Crystal & Symmetry & System & Method & Remark & Result & measured \\
\hline
MgTe & P42/mnm, no. 136 & - & DFT (r2SCAN) & - & static dielectric constant 7.1 & MgTe (β, wurtzite, P63mc): static permittivity = 6.1 \\
TiAgGa & Amm2, no. 38 & fixed ScAgGa cell & DFT (r2SCAN) & - & theoretical E_gap 0.00 eV & - \\
Fe3Sn & Immm & - & MVS & - & magnetic moment 1.87 Bohr magnetons per atom & Fe3Sn (P63/mmc): saturation moment per atom = 1.7 μB (single crystal, 2 K, SQUID magnetometry) \\
FeNiO3 & R-3, no. 148 & - & PBEsol+DMFT & - & maximum long-time d-shell magnetic moment in the paramagnetic phase 3.925 Bohr magnetons; largest instantaneous d-electron local moment 4.058 Bohr magnetons & - \\
TiMoC & R-3m & - & DFT (r2SCAN) & - & bulk resistivity × MFP, c direction 21.36 10⁻¹⁶ Ω m² & - \\
ordered Sr0.5Ca0.5SO4 & P-3m1, no. 164 & - & DFT (PBEsol) & - & theoretical E_g (direct) 5.308 eV & - \\
inverse perovskite Ca3SnO & - & - & DFT (PBEsol) & without LO-TO splitting & maximum zone-center phonon frequency (no LO-TO splitting) 295 1/cm & - \\
Nb3MoO6 & R3, no. 146 & - & DFT (r2SCAN) & - & N(E) within ~0.2 eV of E_F 0.650 states/eV per atom & - \\
ordered Mg0.25Zn0.75S0.5Te0.5 & R3m, no. 160 & - & DFT (r2SCAN) & - & minimum optical phonon frequency ω_min at the Γ point (imaginary modes negative) 31.37 1/cm & - \\
YZrP & Fmmm & - & hybrid DFT (HSE06) & - & theoretical E_gap 0.00 eV & - \\
Ba2Cd3AgGe4 & C222, no. 21 & - & PET-MAD-S 1.6 (machine-learned potential) & without LO-TO splitting & maximum zone-center phonon frequency (no LO-TO splitting) 206 1/cm & - \\
NbBSe & R-3m, no. 166 & - & r2SCAN+D3(BJ)-ATM & - & N(E) within ~0.2 eV of E_F 0.204 states/eV per atom & - \\
FeNbO4 & Cmmm, no. 65 & - & r2SCAN+SOC & not the ground state & magnetic moment 0.83 Bohr magnetons per atom & - \\
SrAgLiGe2 & I-4m2, no. 119 & - & r2SCAN+SOC & doubtful: it includes the strain energy of another functional's geometry & enthalpy of formation -0.47 eV per atom & - \\
V3NbC2N2 & Pmm2, no. 25 & - & DFT (PBEsol) & - & enthalpy of formation -0.71 eV per atom & - \\
ordered Pb2CdS1.5Se1.5 & C2/m, no. 12 & under uniaxial strain of +1.5% in the [010] direction & GW (G₀W₀@r2SCAN) & - & theoretical E_g (direct) 1.136 eV & - \\